First-principles data

Q: What does PBE+D3(BJ) give for WSTe [P6̄m2] (+2% uniaxial deformation along [11̄00])?
A: The mean transverse strain is -0.398 %.

Q: What does CHGNet 0.3.0 (machine-learned potential) give for ordered ZnSe₀.₅S₀.₅ [P4̄m2] (+1% equibiaxial strain in (001))?
A: The volume is 22.0 Å³ per atom.

Task: estimate the hybrid DFT (HSE06) result for tetragonal VPbO₃ (+1.6% equibiaxial strain in (110)).
Answer: magnetic moment 0.20 μB per atom

Q: What does DFT-PBEsol give for CaCu2P2 [I4/mmm]?
A: The density of states within about 0.2 eV of the Fermi level is 0.320 states/eV per atom, the Drude plasma energy (mean over directions) is 3.334 eV, the Drude plasma energy (in the basal plane) is 3.212 eV, the Drude plasma energy (along c) is 3.566 eV, the resistivity times mean free path, ρλ (mean over directions) is 22.10 10⁻¹⁶ Ω m² and the resistivity times mean free path, ρλ (in the basal plane) is 26.23 10⁻¹⁶ Ω m².

Q: What does hybrid DFT (HSE06) give for Ga3ScO6 [R32]?
A: The calculated band gap is 4.93 eV.

Q: What does DFT-PBEsol give for In₃HfN₄ [Pm3̄m] (at the lattice parameters of HfSc₃N₄)?
A: The lowest optical phonon at the zone centre (negative if imaginary) is 128.3 cm⁻¹.

In the lab, unstrained CuBr2 (C2/m) shows a volume of 25.58 Å³/atom (293 K, diffraction).
Q: What does r2SCAN+D3(BJ) give for CuBr₂ [C2/m] (-0.8% equibiaxial strain in (001))?
A: The volume is 24.3 Å³ per atom.

In experiments on ScCl3 (R-3), the formation enthalpy is -225.44 kcal/mol (298 K, solution calorimetry).
Task: estimate the DFT-PBEsol result for ScCl₃ [P6₃/m].
Answer: formation energy -2.11 eV per atom

Measurements on RuSe2 (Pa-3) find a volume of 17.42 Å³/atom (diffraction).
Q: What does PBE+D3(BJ) give for RuSe₂ [P3̄m1]?
A: The volume is 18.8 Å³ per atom.

Task: estimate the DFT (r2SCAN) result for Al2ScInN4 [I-4m2].
Answer: volume 10.3 Å³ per atom

Q: What does DFT-PBE give for VHf₃B₄ [Pm]?
A: The mean distance from the Hf site to its 7 nearest neighbours is 2.521 Å.

Task: estimate the DFT (r2SCAN) result for CoFe₇ [Im3̄m] (+1% equibiaxial strain in (001)).
Answer: density of states within about 0.2 eV of the Fermi level 0.651 states/eV per atom, spin polarisation near the Fermi level -61.76 %, largest spin moment on one atom 2.739 μB, energy relative to the unstrained cell 0.915 meV/atom and mean in-plane stress, positive in tension 1.566 GPa